DFT results

Task: estimate the SG4 result for Ta<sub>9</sub>Ir (C2/m, #12).
Answer: volume 17 Å³ per atom

Q: What does r2SCAN give for HfGe3O8 (Cc)?
A: The volume is 10 Å³ per atom.

Q: What does r2SCAN-L give for HfTa (Pm-3m, #221) (-2.25% isotropic strain within the (001) plane)?
A: The volume is 20 Å³ per atom.

Q: What does r2SCAN give for Cs<sub>5</sub>HF<sub>4</sub> (C2/m, #12)?
A: The volume is 28 Å³ per atom.

Q: What does PET-OMat-S (machine-learned potential) give for Ga<sub>4</sub>Bi<sub>3</sub>N (Pm-3m, #221)?
A: The volume is 24 Å³ per atom.

Task: estimate the r2SCAN result for LiYbAg2P2 (P-3m1).
Answer: volume 17 Å³ per atom

Q: What does PBEsol give for ordered NbGa<sub>0.75</sub>Al<sub>0.25</sub> (Pmm2, #25)?
A: The volume is 16 Å³ per atom.

Q: What does OFR2 give for Cu<sub>7</sub>Cd (Fm-3m, #225) (P = 20 GPa)?
A: The volume is 11 Å³ per atom.

Task: estimate the MACE-MPA-0 (machine-learned potential) result for Ca<sub>3</sub>Zn<sub>2</sub>Ga (P-3m1, #164) (+1% isotropic strain within the (10-10) plane).
Answer: volume 25 Å³ per atom

Q: What does PBEsol give for YZrPt<sub>6</sub> (P4/mmm, #123)?
A: The volume is 16 Å³ per atom.

Task: estimate the rev-vdW-DF2 result for HfSnS<sub>4</sub> (C2/m, #12) (+3% isotropic strain within the (100) plane).
Answer: volume 23 Å³ per atom

Task: estimate the PET-OMat-S (machine-learned potential) result for TaMoN<sub>2</sub> (P-6m2, #187).
Answer: volume 11 Å³ per atom

Task: estimate the r2SCAN+D3(BJ) result for C<sub>4</sub>H<sub>6</sub>AuF<sub>6</sub>N<sub>2</sub>P (Pa-3, #205) (+1% [110] uniaxial strain).
Answer: volume 11 Å³ per atom
Experimentally, unstrained C4H6AuF6N2P (Pa-3) has a volume of 11.80 Å³/atom (90 K, diffraction).

Q: What does r2SCAN give for Y<sub>2</sub>FeC (Immm, #71) (non-spin-polarized)?
A: The volume is 21 Å³ per atom.

Task: estimate the r2SCAN+D3(BJ) result for FeBr<sub>4</sub> (I-42m, #121).
Answer: volume 30 Å³ per atom

Task: estimate the MACE-MPA-0 (machine-learned potential) result for Cd3Be5S4Se4 (P3m1) (at 4 GPa).
Answer: volume 19 Å³ per atom